Computed values

- TiCoNiSi3 in R3m, -1% biaxial strain in the (0001) plane: revTPSS average DOS within approximately ±0.2 eV of the Fermi level 0.452 states/eV per atom
- indium monotelluride-I: r²SCAN formation energy from the elements -0.39 eV atom⁻¹ [experiment: formation enthalpy -17.2 kcal/mol (298 K)]
- CdTe2Zn in P-4m2: PBE theoretical energy band gap 0.73 eV
- CdPbTe2 in R-3m: PBEsol volume 30.1 A^3/atom
- L12 Ag3Au in Pm-3m: PBEsol average DOS within approximately ±0.2 eV of the Fermi level 0.261 states/eV per atom, Hill shear modulus 35.68 GPa, E_VRH 98.23 GPa, elastic modulus C11 158.9 GPa, elastic modulus C12 119.5 GPa, elastic modulus C44 53.10 GPa
- Hf3N7Zr4 in C2/m, +3% (001) biaxial strain, out-of-plane dimension fixed: vdW-DF average DOS within approximately ±0.4 eV of the Fermi level 0.316 states/eV per atom
- Sb2SeTe2, 2D sheet: r²SCAN (remark: doubtful) VBM depth below vacuum 5.56 eV
- ScInN2 in Pmn21: r²SCAN+D3(BJ) mh* (harmonic average over directions) 1.083 m0
- MoSe4W, 2D sheet: LAK VBM depth below vacuum 5.34 eV
- MoPtS4 in P-6m2: PBE+D3(BJ) average DOS within approximately ±0.2 eV of the Fermi level 0.531 states/eV per atom
- TiWSi4 in Amm2: PET-OMat-S (machine-learned potential) formation energy from the elements -0.25 eV atom⁻¹
- EuPd2Ge2 in P4/nmm, at 12 GPa: PBE maximum site-projected spin moment 6.450 μB
- O3RuTi in Cc: revTPSS mh* (harmonic average over directions) 1.983 m0
- Ag6LuY in R-3m: PBEsol density 9.890 g cm⁻³, mean nearest-neighbour distance 2.888 angstrom, lattice constant a 4.760 angstrom, lattice constant c 23.39 angstrom, ⟨d⟩ from the Lu site to its 8 NNs 2.897 angstrom
- FeMnO6Sr2 in Fm-3m, pressure: 2.5 GPa: PBE theoretical energy band gap 0.00 eV
- LuGa2AlS6 in R3: r²SCAN+rVV10 theoretical Eg (direct) 1.594 eV
- monoclinic C5Nb6 in C2/m: PBEsol ⟨d⟩ from the Nb site to its 5 NNs 2.200 angstrom
- modified-fluorite ruthenium dioxide: PBE volume 9.6 A^3/atom [experiment: RuO2 (P42/mnm): volume 10.45 Å³/atom (diffraction)]
- LiCrS2 in P-3m1: PBEsol (remark: not the ground state) volume 15.2 A^3/atom [experiment: volume 15.57 Å³/atom (diffraction)]
- zirconium silicate in P21/c: PBEsol density 5.060 g cm⁻³, mean nearest-neighbour distance 1.823 angstrom, lattice constant a 5.306 angstrom, unit-cell parameter b 4.571 angstrom, lattice constant c 5.272 angstrom, conventional-cell β 109.8 degrees [experiment: ZrSiO4 (α, I41/amd): density 4.7 g/cm³]
- lead titanate in Pm-3m: LDA theoretical Eg (direct) 1.549 eV
- HgPd5 in P3m1, +1% (11-20) biaxial strain, out-of-plane dimension fixed: optB88-vdW (remark: doubtful) average DOS within approximately ±0.4 eV of the Fermi level 1.228 states/eV per atom
- As4Mo3Ta in Fmm2: SevenNet-l3i5 (machine-learned potential) relative energy vs. Pmm2 ordering -0.846 meV/atom
- Al2GaN5Sc2 in R-3m: PET-MAD-S 1.6+D3(BJ) (machine-learned potential) elastic modulus C44 157.1 GPa, VRH Poisson's ratio 0.210, longitudinal sound speed in the polycrystalline material 9.735 km/s, transverse acoustic velocity vT in polycrystalline form 5.901 km/s, Debye temperature ΘD from the average sound velocity 915.5 K